Computed values

Calculations on HfGa₄GeSi₂O₁₄ (space group Cm, No. 8) with HSE06 yield a computed minimum direct band gap of 4.788 eV.

Calculations on Al₃InSc₂N₆ (space group Amm2, No. 38) (biaxial ε_∥ = -1%, (001) plane) with PBE+rVV10L yield a computed minimum direct band gap of 0.891 eV.

Calculations on GaLaSrO₄ (space group I4mm, No. 107) with GW (G₀W₀@PBE) yield a computed minimum direct band gap of 5.442 eV.

With HSE06@PBE, we obtain for CaCO₃ (space group Pnma, No. 62) (biaxial ε_∥ = +1.6%, (001) plane) a computed minimum direct band gap of 7.083 eV.

With HSE06+D3(BJ), we obtain for Al₅Sb₃As₂ (space group I4̄m2, No. 119) a computed minimum direct band gap of 1.800 eV.

Measurements on Zn4CdS5 (alloy, F-43m) find a band gap of 3.25 eV (film, 190 nm, optical absorption). With r2SCAN, we obtain for Zn₄CdS₅ (space group R3m, No. 160) a computed minimum direct band gap of 2.175 eV.

Calculations on ZnCdTe₂ (space group P3m1, No. 156) with PBE+D3(BJ) yield a computed minimum direct band gap of 0.883 eV.

When SiO2 (P42/mnm) at ambient pressure is measured, the optical gap is 8.75 eV (single crystal, 290 K, optical absorption threshold). Calculations on SiO₂ (space group I4₁/amd, No. 141) (under 8 GPa pressure) with HSE06@PBE yield a computed minimum direct band gap of 9.439 eV.

Experiment gives unstrained ZnF2 (P42/mnm) a band gap of 7.0 eV. With r2SCAN, we obtain for tetragonal ZnF₂ (+1.5% strain applied along the [001] axis) a computed minimum direct band gap of 4.420 eV.

In the lab, GeO2 (rutile, P42/mnm) shows a band gap of 4.68 eV. With PBE+D3, we obtain for cristobalite-type GeO₂ (space group P4₁2₁2, No. 92) a computed minimum direct band gap of 3.132 eV.

With PBE0@PBE, we obtain for Ruddlesden-Popper SnBa₂O₄ (biaxial ε_∥ = -1.5%, (110) plane) a computed minimum direct band gap of 5.656 eV.

Calculations on GeSi₃ (space group Cm, No. 8) (+1.5% uniaxial deformation along [100], cell otherwise fixed) with GLLB-SC yield a computed minimum direct band gap of 1.081 eV.

Calculations on Au₂CaO₄ (space group I4₁/a, No. 88) (in the unit cell of SrAu₂O₄) with HSE06@PBE yield a computed minimum direct band gap of 3.205 eV.

With PBE, we obtain for GeSi₄C₅ (space group Cm, No. 8) (in the unit cell of TaSi₄C₅) a computed minimum direct band gap of 3.047 eV.

Calculations on CaHfO2Se (space group Amm2) (at 10 GPa) with GW (G₀W₀@PBE) yield a computed minimum direct band gap of 3.988 eV.

With r2SCAN, we obtain for SnSrO₂ (space group P2₁/m, No. 11) a computed minimum direct band gap of 2.073 eV.

With LDA, we obtain for AlIn₃P₃As (space group Aem2, No. 39) (+1% strain applied along the [010] axis) a computed minimum direct band gap of 0.779 eV.

Experimentally, GaLiO2 (Pna21) has an optical gap of 5.6 eV (at an unstated temperature, on a sample made by ion exchange). Calculations on GaLiO₂ (space group P3m1, No. 156) with r2SCAN yield a computed minimum direct band gap of 1.242 eV.

With PBE0, we obtain for Sc4InN5 (space group Immm) (+1.2% uniaxial strain along [001]) a computed minimum direct band gap of 2.552 eV.

Experiment gives unstrained GaN (wurtzite, P63mc) a band gap of 3.4 eV (optical). Calculations on GaN (biaxial ε_∥ = +3%, (112̄0) plane) with GW (G₀W₀@PBE) yield a computed minimum direct band gap of 2.079 eV.

When unstrained Se (P3221) is measured, the smallest direct gap is 1.95 eV (at an unstated temperature). With PBEsol+D3, we obtain for trigonal Se (space group P3₂21, No. 154) (biaxial ε_∥ = -0.8%, (0001) plane) (remark: doubtful: the gap is so narrow that the bands may be crossed or inverted) a computed minimum direct band gap of 0.136 eV.

With HSE06, we obtain for ThS₂ (space group Pnma, No. 62) (in the unit cell of ThSe₂) a computed minimum direct band gap of 2.511 eV.

Calculations on InScN₂ (space group P3m1, No. 156) with HSE06 yield a computed minimum direct band gap of 2.632 eV.

With PBEsol, we obtain for InGa2AlO6 (space group R3) a computed minimum direct band gap of 2.458 eV.

With mBJ, we obtain for Pb2SnTiO6 (space group Pmm2) a computed minimum direct band gap of 3.007 eV.

Calculations on SnSi₇C₈ (space group P3m1, No. 156) (+3% strain applied along the [112̄0] axis) with HSE06@PBE yield a computed minimum direct band gap of 3.262 eV.

With r2SCAN+D3(BJ), we obtain for Pt₄S₃Se₅ (space group P3m1, No. 156) a computed minimum direct band gap of 0.691 eV.

With SCAN, we obtain for C₇Si (space group P3m1, No. 156) a computed minimum direct band gap of 3.501 eV.

With PBE, we obtain for MgTiN2 (space group P3m1) (at 12 GPa) a computed minimum direct band gap of 0.696 eV.

Experiment gives Pb2Cs2Br3I3 (alloy, Pnma) a band gap of 2.17 eV (film, 295 K, optical absorption). Calculations on Pb₂Cs₂Br₃I₃ (space group Pmmm, No. 47) (under 1 GPa pressure) with r2SCAN yield a computed minimum direct band gap of 1.460 eV.

Calculations on Cd₄Se₂STe (space group Pmm2, No. 25) (+3% strain applied along the [100] axis) with r2SCAN yield a computed minimum direct band gap of 0.952 eV.

With LDA, we obtain for CoMnNb₂Sb₂ (space group R3m, No. 160) (+3% strain applied along the [112̄0] axis) a computed minimum direct band gap of 0.256 eV.